Computed values

We ran MS2 on chalcopyrite copper gallium selenide (I4̄2d) and found that its bulk modulus is 69 GPa. Experiment gives it a bulk modulus of 71 GPa (chalcopyrite).

When rutile-type nickel(II) fluoride is calculated with DFT-LDA, the longitudinal speed of sound is 6.24 km/s, the transverse speed of sound is 2.81 km/s and the Debye temperature is 419 K. Experimentally, it has a longitudinal speed of sound of 6.147 km/s (rutile, 300 K, isotropic Hill average from single-crystal elastic constants, ultrasonic pulse), a transverse speed of sound of 3.088 km/s (rutile, 300 K, isotropic Hill average from single-crystal elastic constants, ultrasonic pulse) and a Debye temperature of 461.9 K (rutile, 300 K, from elastic constants, from Hill average sound velocities at room temperature, ultrasonic pulse).

When seligmannite (CuPbAsS₃) is calculated with PBE+D3, the lattice constant a is 7.625 Å, the lattice constant b is 7.999 Å and the lattice constant c is 8.636 Å. Experimentally, CuPbAsS3 (Pmn21) has a = 7.636, b = 8.081, c = 8.747 Å (diffraction, on the paper's own axes).

When GaV4S8 (F-43m) is calculated with SCAN, the formation energy is -1.12 eV per atom.

We ran r2SCANh on face-centered cubic aluminum and found that its Debye temperature is 530 K. In experiments on it, the Debye temperature is 398 K (representative value).

When spherocobaltite (cobalt(II) carbonate) is calculated with PBE0, Reuss's bound, as under hydrostatic pressure, the bulk modulus is 123 GPa. In the lab, it shows a bulk modulus of 125 GPa (calcite structure, powder, 300 K, high-pressure energy-dispersive XRD).

When Nb₄GaS₈ (F4̄3m) is calculated with r2SCAN+rVV10, the lattice constant a is 9.988 Å. Experiment gives it a = 9.985 Å (293 K, diffraction).

When antiferroelectric potassium cyanide is calculated with GGA-PBE, the volume is 23.6 Å³ per atom.

When Cu₂Cs₃I₅ (Pnma) is calculated with optB88-vdW, the volume is 41.9 Å³ per atom. Experimentally, it has a volume of 42.61 Å³/atom (diffraction).

When CsCl-type ruthenium aluminide is calculated with HSE06 hybrid DFT, the formation energy is -0.82 eV per atom. As measured, RuAl (Pm-3m) has a formation enthalpy of -124.1 kJ/mol (powder, direct synthesis calorimetry).

When calcium metagermanate perovskite (Pnma) is calculated with PBE0, the volume is 10.3 Å³ per atom. Experiment gives it a volume of 10.32 Å³/atom (diffraction).

When Ni₁₂LaB₆ (Cmc2₁) is calculated with PBE+D3, the spin moment of Ni is 0.00 μB.

When orthorhombic La4310 (Cmce) is calculated with HSE06+D3, the volume is 11.8 Å³ per atom. Experiment gives it a volume of 12.16 Å³/atom (diffraction).

We ran r2SCAN+D3 on Cu₂Sb (dicopper antimonide) (P4/nmm) and found that its formation energy is 0.03 eV per atom. When it is measured, the formation enthalpy is -12.6 kJ/mol (γ).

We ran MACE-MPA-0 (a learned potential that was trained on PBE), at its own relaxed structure and not DFT's on Ga₃Rh (P4₂/mnm) and found that its formation energy is -0.43 eV per atom. When it is measured, the formation enthalpy is -179.6 kJ/mol, or -0.4654 eV/atom (powder, high-temperature direct synthesis calorimetry).

We ran GGA-PBE on NdB₄ (neodymium tetraboride) (P4/mbm) and found that its volume is 10.8 Å³ per atom. As measured, it has a volume of 10.56 Å³/atom (diffraction).